First-principles data

compound	symmetry	system	method	remark	result	experiment
anatase-type zirconium(IV) oxide	I4_1/amd	-	rigid-ion Morse (force field)	-	atomic volume 14.2 A^3/atom	ZrO2 (P21/c): volume = 11.73 Å³/atom (298 K, diffraction)
M'-yttrium orthotantalate	-	-1% uniaxial strain along [001]	PBEsol	-	unit cell dimension a 5.116 angstrom; b 5.442 angstrom; lattice parameter c 5.234 angstrom; crystallographic density Dx 7.658 g/cc; nearest-neighbor distance averaged over all atoms 1.975 angstrom; shortest center-to-vertex distance in the Y coordination polyhedron 2.265 angstrom	YTaO4 (M' monoclinic, P2/c): density = 7.55 g/cm³ (lightly doped phosphor); YTaO4 (P2/c): a = 5.109, c = 5.296 Å (powder, synchrotron X-ray diffraction, on the paper's own axes)
2H-tungsten(IV) selenide	-	-	GLLB-SC	-	harmonic mean of the directional hole effective masses 0.852 mₑ	WSe2 (1H monolayer, P63/mmc): hole mass = 0.42 m_e (monolayer, doped, scanning SET compressibility)
tetragonal dihafnium nitride	P4_2/mnm	+2% biaxial strain in the (001) plane	PBE	-	density of states within about 0.2 eV of the Fermi energy 0.412 states/eV per atom	-
Ga6TeSe2S3	-	sheet, +1.6% uniaxial strain along a shortest lattice vector	r²SCAN	-	conduction-band effective mass 0.20 mₑ	-
delta-Pd2Al3	-	+3% biaxial strain in the (11-20) plane	PET-OMat-S (machine-learned potential)	-	atomic volume 16.8 A^3/atom	-
W3MoS12	P4/mmm	-	PET-MAD-S 1.6 (machine-learned potential)	-	atomic volume 25.3 A^3/atom	-
lautite (CuAsS)	-	+0.75% biaxial strain in the (001) plane	PBEsol	-	density of states within about 0.4 eV of the Fermi energy 0.111 states/eV per atom; ΔE vs. the undeformed cell 0.546 meV atom⁻¹; mean in-plane stress σ∥ (positive = tensile) 0.677 GPa	-
cubic WRu3	Pm-3m	-	PBE	-	elastic stiffness c44 227.8 GPa; isotropic Poisson ratio (VRH) 0.274; vL (polycrystal) 6.234 km s⁻¹; shear sound speed (polycrystalline) 3.478 km s⁻¹; Debye temperature derived from elastic moduli 473.9 K	-
TiTa2MoAl8	Imm2	-	PBE	doubtful: it includes the strain energy of another functional's geometry	heat of formation -0.25 eV per atom	-
Zn3BiPAs2	P-6m2	-	MACE-MPA-0 (machine-learned potential)	-	atomic volume 27.8 A^3/atom	-
ZrTiS2Se2	P3m1	-4.5% biaxial strain in the (0001) plane	MACE-MPA-0+D3(BJ) (machine-learned potential)	without LO-TO splitting	maximum zone-center phonon frequency (no LO-TO splitting) 350 cm-1	-
orthorhombic Mg2SSe	Ima2	-	mBJ	-	calculated band-gap energy 4.09 eV	-
orthorhombic InGa3As2Sb2	Cmm2	-	PBE	without LO-TO splitting	maximum zone-center phonon frequency (no LO-TO splitting) 218 cm-1	-
monoclinic Cd6SSe2Te3	Cm	-	PBE	-	shortest center-to-vertex distance in the S coordination polyhedron 2.594 angstrom; d_max from S to its first coordination shell 2.654 angstrom	-
WMo2	P-3m1	-	PBE	-	atomic volume 15.9 A^3/atom	-
orthorhombic Ti2CdSi	Pmmm	+3.6% shear strain between [010] and [100]	PBEsol	-	nearest-neighbor distance averaged over all atoms 2.703 angstrom; shortest center-to-vertex distance in the Cd coordination polyhedron 2.841 angstrom; d_max from Cd to its first coordination shell 2.929 angstrom	-
orthorhombic Mg2TlAlCl8	Cmmm	at 1.5 GPa	PBE+D3	doubtful	harmonic mean of the directional hole effective masses 0.603 mₑ	-
Ca4As2S	P3m1	-	PBEsol	-	frequency of the lowest Γ-point optical mode (negative values denote imaginary frequencies) -65.46 cm-1	-
InGaN2	P3m1	-0.75% biaxial strain in the (0001) plane	PBE	-	calculated band-gap energy 0.46 eV	In0.5Ga0.5N (alloy, wurtzite, P63mc): band gap = 1.75 eV (film, 295 K, optical absorption)
monoclinic HfWO4	Pc	+0.5% biaxial strain in the (001) plane	PBE	-	unit cell dimension a 5.086 angstrom; b 5.095 angstrom; lattice parameter c 5.307 angstrom; crystallographic density Dx 10.54 g/cc; nearest-neighbor distance averaged over all atoms 2.062 angstrom; shortest center-to-vertex distance in the W coordination polyhedron 1.994 angstrom	-
monoclinic PtNiAl2	P2_1	+1.6% biaxial strain in the (010) plane, other dimensions held	SCAN	-	ΔE vs. the undeformed cell 9.138 meV atom⁻¹; mean in-plane stress σ∥ (positive = tensile) 6.781 GPa	-
monoclinic Si3Ge3N8	Pm	+2.4% biaxial strain in the (001) plane	PET-OMat-S (machine-learned potential)	-	ΔE vs. the undeformed cell 15.12 meV atom⁻¹; mean in-plane stress σ∥ (positive = tensile) 8.527 GPa	-
trigonal Ga2AlAs2Sb	P3m1	-	PET-MAD-S 1.6 (machine-learned potential)	-	Voigt–Reuss–Hill shear modulus 36.79 GPa; isotropic Young's modulus in the Voigt–Reuss–Hill (VRH) scheme 91.75 GPa; elastic stiffness c11 114.2 GPa; elastic stiffness c12 35.70 GPa; elastic stiffness c13 29.54 GPa; elastic stiffness c33 126.2 GPa	-
cubic Na6MnCl8	Fm-3m	+3% uniaxial strain along [110]	PBE0	-	calculated band-gap energy 5.89 eV	-
rhombohedral sodium metaniobate	R3c	-	PBE	-	highest zone-center phonon frequency of the computed cell 882.6 cm-1	-
tetragonal OsTcO6	P4/mmm	at 8 GPa	PBEsol	doubtful	d_max from Os to its first coordination shell 1.840 angstrom	-
tetragonal TaVRu2	P4/mmm	-2.25% biaxial strain in the (001) plane	r²SCAN	-	atomic volume 14.3 A^3/atom	-
2H-stannic sulfide	-	-	PBE0	-	calculated band-gap energy 2.65 eV	band gap = 2.22 eV (CdI2 type, single crystal, 300 K, indirect, allowed transitions, optical absorption)
hexagonal ThCo2H2	P6/mmm	-	SevenNet-0 (machine-learned potential)	-	Voigt–Reuss–Hill shear modulus 22.76 GPa; isotropic Young's modulus in the Voigt–Reuss–Hill (VRH) scheme 64.54 GPa; elastic stiffness c11 164.4 GPa; elastic stiffness c12 121.2 GPa; elastic stiffness c13 106.0 GPa; elastic stiffness c33 182.0 GPa	-
tetragonal yttrium orthoniobate	P-4m2	-	PBE	doubtful: it includes the strain energy of another functional's geometry	heat of formation -3.08 eV per atom	-
NaLuVO4	I4mm	-	PBE	-	atomic volume 11.5 A^3/atom	-